Calculated properties

crystal	symmetry	system	method	result	experimental value
SrCu₂O₂	I4₁/amd	-	DFT-r2SCAN	density ρ 5.61 g/cc; ΔE vs. competing phases 29 meV atom⁻¹; cohesive energy E_c 4.58 eV atom⁻¹	density = 5.54 g/cm³ (single crystal, X-ray density, X-ray diffraction)
AcRuGe	P4/nmm	-	DFT-r2SCAN	density ρ 9.24 g/cc; cohesive energy E_c 5.22 eV atom⁻¹; density of states at the Fermi level 0.701 per eV per atom	-
ordered Hf₀.₅Zr₀.₅Ge	P2₁/c	-	DFT-r2SCAN	computed bandgap energy 0.0 eV	-
NaNi₂Ga	Fm3̄m	-	DFT-r2SCAN	formation energy per atom 0.2 eV atom⁻¹	-
NpOCl	P4/nmm	face: (0 0 1)	PET-OMat, on slabs that it relaxed and DFT didn't	weighted surface energy of the Wulff shape (slabs relaxed by MLIP only) 0.29 J/m^2; fraction of the equilibrium crystal shape covered by its dominant {hkl} family, from slabs relaxed only with a machine-learning potential 65 %; Wulff shape flatness (slabs relaxed with an MLIP only) 3.81; Wulff shape elongation (slabs relaxed with an MLIP only) 1; sphericity Ψ of the Wulff construction from MLIP-relaxed slabs without DFT relaxation 0.69; fraction of the equilibrium crystal shape covered by {001} facets, from slabs relaxed only with a machine-learned potential 65 %	-
CuAlS₂ (copper aluminum disulfide)	Cmmm	-	HSE06+D3	computed minimum direct band gap 2.88 eV; density ρ 3.40 g/cc; ΔE vs. competing phases 75 meV atom⁻¹	CuAlS2 (I-42d): band gap = 3.5 eV (optical absorption and thermoreflectance); CuAlS2 (chalcopyrite, I-42d): density = 3.47 g/cm³
Rb₃MoO₄(OH)	C2	-	DFT-r2SCAN	magnetization M 0.0 μ_B/atom	-
Ba₃PN	P6₃/mmc	-	r2SCAN+rVV10	volume 29 Å³ per atom	-